Calculated properties

γ-Ge$_3$N$_4$ (#227) by GGA-PBE => bulk modulus B$_0$ 212 GPa; vs observed: bulk modulus 295 GPa (powder, high-pressure equation of state)